{"compound": "alpha-tin monosulfide", "system": "-0.75% biaxial strain in the (001) plane", "method": "CAM-B3LYP", "computed smallest direct gap [eV]": 4.296, "observed": "unstrained SnS (orthorhombic puckered-layer (Pmcn), Pnma): smallest direct gap = 1.28 eV (300 K, polarized reflection/transmission)"}
{"compound": "BaIr2Cu", "space_group": "R3m", "method": "GGA-PBEsol", "formation energy [eV per atom]": -0.1}
{"compound": "NbWSe4", "space_group": "Cm", "method": "rVV10", "formation energy [eV per atom]": -0.5}
{"compound": "Sc3RhZn2", "space_group": "P4/mmm", "method": "WC", "computed band gap [eV]": 0.0}
{"compound": "Cd2SiGeP2Bi2", "space_group": "C2", "method": "BEEF-vdW", "highest zone-centre vibration of the computed cell [cm⁻¹]": 389.7}
{"compound": "Cd2Zn3Te5", "space_group": "I-4m2", "method": "LDA", "formation energy [eV per atom]": -0.2}
{"compound": "Sr2SnPbSi", "space_group": "Pm", "system": "+1.2% biaxial strain in the (010) plane", "method": "HSE06", "density of states within about 0.2 eV of the Fermi level [states/eV per atom]": 0.320, "energy relative to the unstrained cell [meV/atom]": 2.718, "mean in-plane stress, positive in tension [GPa]": 1.099}
{"compound": "Hg4S3Te", "space_group": "Amm2", "method": "r2SCAN+D3(BJ)+SOC", "volume [Å³ per atom]": 28}
{"compound": "La4InAgS8", "space_group": "F-43m", "method": "GGA-PBEsol", "hole mass (harmonic mean over directions) [m_e]": 1.658, "shear modulus (Hill average) [GPa]": 17.38, "Young's modulus (Hill average) [GPa]": 47.28, "elastic constant C11 [GPa]": 77.78, "elastic constant C12 [GPa]": 45.48, "elastic constant C44 [GPa]": 18.26}
{"compound": "Al3P2As", "space_group": "Imm2", "system": "+1.6% biaxial strain in the (001) plane", "method": "GFN1-xTB (tight binding)", "energy relative to the unstrained cell [meV/atom]": 3.130, "mean in-plane stress, positive in tension [GPa]": 1.431}
{"compound": "AgAlSe2O8", "space_group": "C2/m", "method": "PET-MAD-S 1.6 (machine-learned potential)", "bulk modulus [GPa]": 56}
{"compound": "HfZrGa2", "space_group": "Amm2", "method": "MS2", "density of states within about 0.2 eV of the Fermi level [states/eV per atom]": 0.551, "mean Fermi velocity [10⁵ m/s]": 4.482}
{"compound": "Hf2PtS4Se2", "space_group": "P3m1", "method": "LDA", "volume [Å³ per atom]": 21}
{"compound": "Cd5Hg3S8", "space_group": "P3m1", "method": "EV93", "computed smallest direct gap [eV]": 0.880}
{"compound": "MnWV4", "space_group": "F-43m", "method": "GGA-PBEsol", "bulk modulus [GPa]": 201}
{"compound": "Cd5SSe4", "space_group": "I-4", "method": "PET-OMat-S (machine-learned potential)", "shear modulus (Hill average) [GPa]": 15.56, "Young's modulus (Hill average) [GPa]": 41.91, "elastic constant C11 [GPa]": 62.63, "elastic constant C12 [GPa]": 34.73, "elastic constant C13 [GPa]": 39.62, "elastic constant C33 [GPa]": 57.77}
{"compound": "Ga2AlP2Bi", "space_group": "I-4m2", "system": "on the lattice of Ga2AlP2Sb", "method": "mBJ", "computed smallest direct gap [eV]": 0.645}
{"compound": "Ga2TeS", "space_group": "P6_3mc", "system": "+1.6% biaxial strain in the (0001) plane", "method": "LDA", "computed smallest direct gap [eV]": 0.603}
{"compound": "SrCa2LaNi", "space_group": "P4/mmm", "method": "OFR2", "volume [Å³ per atom]": 35}
{"compound": "Pt2Cu2AsPS4", "space_group": "Cm", "system": "at 12 GPa", "method": "r2SCAN+SOC", "volume [Å³ per atom]": 16}
{"compound": "Sc3AuIn2", "space_group": "P4/mmm", "method": "GGA-PBEsol", "volume [Å³ per atom]": 21}
{"compound": "Rb2AuI", "space_group": "P4/mmm", "method": "BEEF-vdW", "hole mass (harmonic mean over directions) [m_e]": 0.527, "shear modulus (Hill average) [GPa]": 6.71, "Young's modulus (Hill average) [GPa]": 16.85, "elastic constant C11 [GPa]": 24.98, "elastic constant C12 [GPa]": 4.82}
{"compound": "C2H3AgClN", "space_group": "P2_1/m", "method": "r²SCAN", "remark": "doubtful: it includes the strain energy of another functional's geometry", "formation energy [eV per atom]": -0.1}
{"compound": "AgCuAl2O4", "space_group": "P-6m2", "system": "-3.6% biaxial strain in the (0001) plane", "method": "GGA-PBEsol", "lowest optical phonon at the zone centre (negative if imaginary) [cm⁻¹]": 62.65, "mean electronic relative permittivity": 6.092, "long-wavelength refractive index (mean over directions)": 2.468, "birefringence (extraordinary less ordinary index)": -0.266}
{"compound": "La4Sc", "space_group": "R-3m", "system": "at 2 GPa", "method": "HSE06", "volume [Å³ per atom]": 33}
{"compound": "CsH2I", "space_group": "Pmmn", "system": "+0.8% biaxial strain in the (001) plane", "method": "HISS", "computed smallest direct gap [eV]": 5.860}
{"compound": "CsSnH", "space_group": "Ama2", "system": "+1.5% shear strain between [010] and [100]", "method": "HSE06", "computed band gap [eV]": 1.1}
{"compound": "lead metastannate", "space_group": "R-3c", "method": "GGA-PBEsol", "lowest optical phonon at the zone centre (negative if imaginary) [cm⁻¹]": -71.09, "mean electronic relative permittivity": 6.332, "long-wavelength refractive index (mean over directions)": 2.516, "birefringence (extraordinary less ordinary index)": -0.042}
{"compound": "RhIn2", "space_group": "P4/mmm", "system": "on the lattice of CoIn2", "method": "r²SCAN", "density of states within about 0.2 eV of the Fermi level [states/eV per atom]": 0.407, "mean Fermi velocity [10⁵ m/s]": 8.522}
{"compound": "TiWPtAl3", "space_group": "Amm2", "method": "r2SCAN+SOC", "volume [Å³ per atom]": 15}
{"compound": "Be2Zn3S4Se", "space_group": "I-4m2", "system": "+3.6% shear strain between [100] and [001]", "method": "HSE06", "computed smallest direct gap [eV]": 3.853}
{"compound": "Ti2TaPb", "space_group": "P4/mmm", "method": "PET-OMAD-S (machine-learned potential)", "bulk modulus [GPa]": 111}